First-principles data

Calculations on GaBNP in P3m1 (+2.4% biaxial strain in the (0001) plane) with DFT-PBE yield a hole effective mass (harmonic mean over directions) of 0.363 m_e, a ΔE vs. the undeformed cell of 16.13 meV atom⁻¹ and a mean in-plane stress (negative in compression) of 8.463 GPa.

Calculations on GeLi<sub>2</sub>N<sub>2</sub> in No. 139 with DFT-PBE yield a hole effective mass (harmonic mean over directions) of 1.137 m_e.

With PBE+D3(BJ), we obtain for cubic F<sub>2</sub>Sr (remark: doubtful) a hole effective mass (harmonic mean over directions) of 2.232 m_e.

With DFT-PBEsol, we obtain for AsGa ((111)-plane biaxial strain: -3%) a hole effective mass (harmonic mean over directions) of 0.091 m_e, a G<sub>VRH</sub> of 44.35 GPa, an E<sub>Hill</sub> of 113.4 GPa, a ΔE vs. the undeformed cell of 23.00 meV atom⁻¹ and a mean in-plane stress (negative in compression) of -5.506 GPa. Measurements on unstrained AsGa (F-43m) find a hole mass of 0.47 m_e, a shear modulus of 46.6 GPa and a Young's modulus of 119 GPa (single crystal).

With DFT (LDA), we obtain for zinc-blende BN (biaxially strained by +2% in the (111) plane, cell otherwise fixed) a hole effective mass (harmonic mean over directions) of 0.564 m_e, a ΔE vs. the undeformed cell of 14.19 meV atom⁻¹ and a mean in-plane stress (negative in compression) of 20.55 GPa.

Calculations on KMgBi in P4/nmm with DFT (LDA) (remark: doubtful) yield a hole effective mass (harmonic mean over directions) of 0.160 m_e.

With DFT-PBE, we obtain for MgO (pressure: 1.5 GPa) a hole effective mass (harmonic mean over directions) of 0.853 m_e, a G<sub>VRH</sub> of 124.1 GPa, an E<sub>Hill</sub> of 295.5 GPa, an elastic tensor component C<sub>11</sub> of 289.9 GPa and an elastic tensor component C<sub>12</sub> of 93.61 GPa. In experiments on MgO (Fm-3m), the Young's modulus is 310 GPa (at room temperature, on a single crystal). In experiments on MgO (periclase, Fm-3m) at ambient pressure, the shear modulus is 130 GPa (298 K) and the C11 is 296 GPa (single crystal). In experiments on MgO (rock-salt, Fm-3m) at ambient pressure, the C12 is 91 GPa.

With DFT-PBE, we obtain for CdTe (+3% strain along [001], no Poisson relaxation) a hole effective mass (harmonic mean over directions) of 0.118 m_e, a ΔE vs. the undeformed cell of 4.471 meV atom⁻¹ and a uniaxial stress (tension positive) of 1.335 GPa. As measured, unstrained CdTe (zincblende, F-43m) has a hole mass of 0.75 m_e.

With r²SCAN+D3(BJ), we obtain for CdS in P63mc (on the lattice of CdSe) a hole effective mass (harmonic mean over directions) of 0.390 m_e. Measurements on unstrained CdS (P63mc) find a hole mass of 0.8 m_e (density-of-states).

Calculations on 3C-SiC in F-43m (-2% uniaxial strain along [001]) with GFN1-xTB (tight binding) yield a hole effective mass (harmonic mean over directions) of 0.741 m_e, a ΔE vs. the undeformed cell of 3.436 meV atom⁻¹ and a uniaxial stress (tension positive) of -4.821 GPa. As measured, unstrained SiC (3C, F-43m) has a hole mass of 0.45 m_e.

Calculations on c-BP ((111)-plane biaxial strain: -4.5%) with PBE+D3(BJ) yield a hole effective mass (harmonic mean over directions) of 0.289 m_e, a ΔE vs. the undeformed cell of 72.97 meV atom⁻¹ and a mean in-plane stress (negative in compression) of -24.17 GPa.

Calculations on frankdicksonite (BaF<sub>2</sub>) (-1.5% strain applied along the [110] axis) with DFT-PBE (remark: doubtful) yield a hole effective mass (harmonic mean over directions) of 3.810 m_e.